Simulation summary

Compound & Symmetry & experiment & Method & Volume per atom [Å³/atom] \\
\hline
C$_{7}$H$_{7}$NS$_{4}$W & P$\bar{1}$ & volume = 13.30 Å³/atom (296 K, diffraction) & r2SCAN+rVV10 & 13 \\
MgThSe3 & Cmcm & - & r2SCAN meta-GGA & 25 \\
PdNi$_{2}$Mo & Pmmm & - & r2SCAN meta-GGA & 13 \\
MgCu$_{2}$Tl$_{3}$F$_{9}$ & Pmm2 & - & r2SCAN+U & 14 \\
CuAcSb$_{2}$ & P4/nmm & - & r2SCAN+rVV10 & 27 \\
TaBaRbO$_{4}$ & P2$_{1}$/m & - & r2SCAN+rVV10 & 25 \\
AlMn$_{5}$Sc$_{2}$B$_{2}$ & P4/mbm & - & r2SCAN meta-GGA & 13 \\
aluminum arsenate (AlAsO$_{4}$) & I4$_{1}$md & AlAsO4 (P3121): volume = 13.63 Å³/atom (293 K, diffraction) & r2SCAN meta-GGA & 9 \\
Cu$_{4}$MgSr & F$\bar{4}$3m & - & r2SCAN meta-GGA & 17 \\
MgMn4Si8O22 & P1 & - & r2SCAN+U & 12 \\
Nb$_{2}$LaRbO$_{7}$ & P4/mmm & - & r2SCAN meta-GGA & 15 \\
MnGdCsS$_{3}$ & Cmcm & - & r2SCAN+rVV10 & 28 \\